DFT results

GGA-PBE gives a freestanding sheet of ordered LaCI0.5Br0.5 a density of electronic states g(E) within roughly 0.2 eV on either side of the Fermi level of 0.343 states/eV per atom. GGA-PBEsol predicts that SrTiO3 [Pm-3m] (fixed SrMnO3 cell) has a v_L (polycrystal) of 9.184 km/s, a speed of sound (shear waves, polycrystal) of 5.171 km/s and a Debye characteristic temperature from elastic data of 776.2 K. In experiments on unstrained SrTiO3 (perovskite structure, Pm-3m), the longitudinal speed of sound is 8.03 km/s (polycrystal) and the transverse speed of sound is 4.78 km/s (polycrystal). In experiments on unstrained SrTiO3 (perovskite, Pm-3m), the Debye temperature is 689.6 K (298 K, from elastic constants, from room-temperature elastic constants). PET-OMat-S (machine-learned potential) gives Y2Mn2N3Cl3 [P-6m2] a compression modulus of 49 GPa. PBE+D3(BJ) predicts that ordered AlSe0.75S0.25 [P3m1] (remark: without LO-TO splitting) has a highest phonon wavenumber at q = 0 (without LO–TO splitting) of 472 cm-1. r²SCAN gives NiAg11Sn3Sb [Pm] (biaxial ε_∥ = -2%, (100) plane) a density of electronic states g(E) within roughly 0.4 eV on either side of the Fermi level of 0.307 states/eV per atom, an E_strained − E_unstrained of 4.424 meV atom⁻¹ and an average in-plane normal stress (+ tensile, − compressive) of -1.893 GPa. GGA-PBEsol gives Ga3AlN3As [P3m1] a mean atomic volume of 13.4 Å³ per atom. GGA-PBEsol gives ordered Sn0.75Ge0.25O2 [P2] (uniaxial strain ε = +2% along [010]) an electron effective mass of 0.17 m_0. GGA-PBEsol predicts that ordered Ta0.375Nb0.625N [P3m1] has a mean atomic volume of 10.6 Å³ per atom. GGA-PBE predicts that ScAuZn [Cmcm] has a density of electronic states g(E) within roughly 0.2 eV on either side of the Fermi level of 0.415 states/eV per atom. PBE+U predicts that SrCa3CrO6 [C2/c] has a net spin moment of 0.18 μB/atom. PBE0 gives SrAl2SnO6 [R32] (pressurized to 12 GPa) a calculated E_g (direct) of 3.084 eV. PBEsol+D3(BJ) predicts that ordered In0.5Ga0.5Se [P-6m2] (biaxial ε_∥ = +0.8%, (0001) plane) has a directional harmonic mean hole mass ⟨1/m_h*⟩⁻¹ of 0.156 m_0. revPBE gives Cd2AsI [P-6m2] (at 2 GPa) a calculated E_gap of 0.00 eV. TPSS predicts that Cs3MgBr5 [I4/mcm] has an electron effective mass of 0.36 m_0. SevenNet-0 (machine-learned potential) predicts that BaTiCO [P3m1] (remark: doubtful: it relaxed to a cell whose proportions differ from the given one's by over 8%; without LO-TO splitting) has a highest phonon wavenumber at q = 0 (without LO–TO splitting) of 619 cm-1. LDA predicts that Th2BiO2I [P4mm] has an E_f of -2.65 eV/atom. GGA-PBEsol gives CaSrPb2O6 [P4/mmm] a mean atomic volume of 15.0 Å³ per atom. r²SCAN gives ordered Ba0.5Sr0.5TiO3 [Fm-3m] a calculated E_g (direct) of 2.214 eV. Experimentally, Ba0.5Sr0.5TiO3 (alloy, Pm-3m) has a smallest direct gap of 3.96 eV (film, optical transmittance). GW (G0W0 from LDA) gives MoSeTe [P63mc] (pressurized to 2 GPa) (remark: doubtful) a calculated E_g (direct) of 1.415 eV. SCAN gives rock-salt NbC a density of electronic states g(E) within roughly 0.2 eV on either side of the Fermi level of 0.358 states/eV per atom and a ⟨v_F⟩ of 8.339 10⁵ m/s. GGA-PBE gives a sheet of SnCuO2 (+1.5% uniaxial strain in its plane, at right angles to a shortest lattice vector) (remark: doubtful) a vacuum work function of 5.20 eV. vdW-DF2 predicts that ordered Cd0.25Zn0.75S0.5Se0.5 [P3m1] has an E_f of -0.90 eV/atom. GGA-PBEsol gives Ga2Al2GeO8 [C2/m] an electron effective mass of 0.32 m_0. GGA-PBE predicts that wurtzite CuCl [P63mc] (+0.8% uniaxial strain along [1-100]) has an electron effective mass of 0.22 m_0. In experiments on unstrained CuCl (F-43m), the electron mass is 0.5 m_e (quoted handbook value). BLYP predicts that TaNbO5 [Pm] (remark: doubtful: it includes the strain energy of another functional's geometry) has an E_f of -2.93 eV/atom. rigid-ion Morse (force field) predicts that Ruddlesden–Popper Ba3Sn2O7 has a compression modulus of 117 GPa. HSE03 gives rhombohedral GeTe (under biaxial strain of +2% in the (0001) plane, other dimensions fixed) a calculated E_gap of 0.72 eV. In experiments on unstrained GeTe (R3m), the optical gap is 0.5 eV. GFN1-xTB (tight binding) predicts that Rh (pressurized to 5 GPa) has a mean atomic volume of 13.9 Å³ per atom. As measured, Rh (Fm-3m) at ambient pressure has a volume of 13.75 Å³/atom (diffraction). r²SCAN gives Ir2FeSn [Fm-3m] (remark: doubtful: it includes the strain energy of another functional's geometry) an E_f of -0.01 eV/atom. GGA-PBE gives CoNi4Cu5 [P-6m2] a net spin moment of 0.18 μB/atom. r²SCAN gives ordered TaW0.25Mo0.75N2 [C2/m] (biaxial ε_∥ = +0.75%, (010) plane) a density of electronic states g(E) within roughly 0.4 eV on either side of the Fermi level of 0.395 states/eV per atom, an E_strained − E_unstrained of 2.527 meV atom⁻¹ and an average in-plane normal stress (+ tensile, − compressive) of 5.134 GPa. GW (G0W0 from PBE) gives HfSnS4 [P-3m1] (+2.4% biaxial strain in the (0001) plane, other dimensions held) a calculated E_g (direct) of 2.631 eV.